Calculated properties

PdNa2H4 (P42/mnm) / r2SCAN / atomic volume: 13 A^3/atom
copper(II) selenide (CuSe) (F-43m) / r2SCAN / formation energy from the elements: -0.2 eV per atom [expt.: CuSe (P63/mmc): formation enthalpy -39.6 kJ/mol (at 298 K, by calorimetry)]
DyHS (P63/mmc) / HSE06 (remark: 4f levels left out) / calculated smallest valence-to-conduction band separation at the same k-point: 2.83 eV
PdRb2P2 (010) (Cmcm) / r²SCAN+rVV10 / surface energy: 0.3 J m⁻²
Pd3Ni2O8 (R-3m) / r²SCAN+U / shear modulus G: 56 GPa / elastic modulus: 143 GPa
TaZr2B6 (P6/mmm), spin-orbit: if heavy / Ziman's formula (on r²SCAN's electron-phonon coupling, with PBEsol's spin-orbit correction) / (1/ρ)(dρ/dT) of the phonon-limited resistivity at 300 K in r2SCAN with any SOC correction: 0.493 % per K
yttrium titanium tantalate (YTiTaO6) (P3), gap: G0W0 / G₀W₀@r²SCAN / calculated minimum direct G0W0 band gap without excitonic effects: 5.63 eV
Ta3Nb3Ga2 (R32) / r2SCAN / bulk modulus B_0: 181 GPa
CrVO4H2 (C2/m) / r²SCAN+rVV10 / maximum on-site magnetic moment: 2.39 μ_B / net magnetization: 0.00 T / E(lowest non-FM order) − E(FM): -15 meV per magnetic atom
Sn2SeS (Pmn21), temperature: 900, bands: hse06, carriers: holes, doping: 19 / strained cells' stresses (r²SCAN) / P-wave modulus (AMSET input): 47 GPa
ZnZr2Si2As2 (P-4m2) / PBEsol / magnetic moment per atom: 0.0 μ_B/atom
ZnCdGe2P4 (I-4) / TASK / calculated E_g^dir − E_g (TASK): 0.18 eV
Mo4BiLu7O24 (P1) / r²SCAN+U / formation energy from the elements: -3.0 eV per atom
Sn2TiMg3N6 (Pmc21) / r2SCAN / atomic volume: 13 A^3/atom
Zn2HgMg2Se5 (I-4m2) / DD-r²SCANH with spin-orbit coupling / E_g^dir − E_g (DD-r2SCANH): 0.00 eV
YCaPS (R3m) / r²SCAN+rVV10 / calculated E_gap: 0.8 eV